DFT results

LiAlF₄ (P3₁21) was studied in r2SCAN+rVV10 (remark: without LO-TO splitting), where its highest zone-center phonon equals 840 cm-1. Within DFT-HSE06, Bi₂WO₆ (Fmm2) (remark: without LO-TO splitting) is found to have a highest zone-center phonon of 842 cm-1. When Bi2WO6 (orthorhombic Aurivillius, Pca21) is measured, the highest zone-centre phonon is 816 cm⁻¹ (powder, 300 K, Raman). Rb3Tl2Cl5 (P4/mmm) was studied in r2SCAN+rVV10 (remark: without LO-TO splitting), where its highest zone-center phonon equals 178 cm-1. Ba₂LaN₂Cl (Pc) was studied in r2SCAN+rVV10 (remark: without LO-TO splitting), where its highest zone-center phonon equals 471 cm-1. Within r2SCAN+D4, LuOAt (Pmmn) (remark: without LO-TO splitting) is found to have a highest zone-center phonon of 526 cm-1. TlBiTi₂O₆ (P4/mmm) was studied in r2SCAN+rVV10 (remark: without LO-TO splitting), where its highest zone-center phonon equals 996 cm-1. Within DFT-r2SCAN, KHfF5 (P-1) (remark: without LO-TO splitting) is found to have a highest zone-center phonon of 598 cm-1. Within DFT-r2SCAN, BaSrTiO₄ (I4mm) (remark: without LO-TO splitting) is found to have a highest zone-center phonon of 551 cm-1.